Simulation summary

rutile SnO2, -1% biaxial strain parallel to (001)
functional: rigid-ion Morse (force field)
volume: 12 Å³ per atom
expt.: unstrained SnO2 (P42/mnm): volume 11.92 Å³/atom (diffraction)

WC-type TaN, +4.5% uniaxial deformation along [0001]
functional: DFT (r2SCAN)
volume: 11 Å³ per atom
expt.: unstrained TaN (P-6m2): volume 10.78 Å³/atom (diffraction)

trigonal HfRuN (space group P3m1, No. 156)
functional: PW91
volume: 14 Å³ per atom

NaCl-type KI, under 1 GPa pressure
functional: RPBE
volume: 46 Å³ per atom
expt.: KI (Fm-3m) at ambient pressure: volume 44.09 Å³/atom (diffraction)